First-principles data

1. GaIn₂Sb₃ (#156), +1% isotropic strain within the (0001) plane: LDA (remark: doubtful) mean density of states in a window of roughly ±0.2 eV centred on E_F 0.035 states/eV per atom
2. NiDy₂As₂ (#194): PBE a-axis length 4.097 Å, lattice parameter c 14.26 Å
3. AlGaIn₃Sb₅ (#8), -1.5% isotropic strain within the (100) plane: PET-OMat-S+D3(BJ) (machine-learned potential) volume per atom 31.9 Å3/atom
4. MnKRbF₅ (#12): PBE+U largest local spin magnetic moment μ_spin 3.840 μB
5. CdBaPF (#129), +4.5% isotropic strain within the (001) plane: LDA volume per atom 21.5 Å3/atom
6. HfGeO₄ (#65): PET-OMat-S (machine-learned potential) K_0 206 GPa [expt.: HfGeO4 (I41/a): bulk modulus = 242 GPa (high-pressure angle-dispersive powder X-ray diffraction)]
7. Ni₃Mn (#187): MEAM (force field) volume per atom 11.3 Å3/atom [expt.: Ni3Mn (Pm-3m): volume = 11.60 Å³/atom (diffraction)]
8. Co₈Nb₃Ti (#115), -1.5% isotropic strain within the (001) plane: MACE-MPA-0 (machine-learned potential) volume per atom 12.6 Å3/atom
9. SnSiO4 (P-6m2): PW91 theoretical smallest direct gap 2.604 eV
10. ZrRbCsF₆ (#164), +1.5% uniaxial deformation along [1-100], cell otherwise fixed: MACE-MPA-0 (machine-learned potential) strain energy per atom 0.425 meV atom⁻¹, applied uniaxial stress (σ > 0 for tension) 0.420 GPa
11. BiCd₃NAs₂ (#187): PBE mean density of states in a window of roughly ±0.2 eV centred on E_F 0.283 states/eV per atom
12. hexagonal perovskite NiRbCl₃: rev-vdW-DF2+U largest local spin magnetic moment μ_spin 1.717 μB [expt.: ordered moment = 1.5 μB (hexagonal, for Ni, 4.2 K)]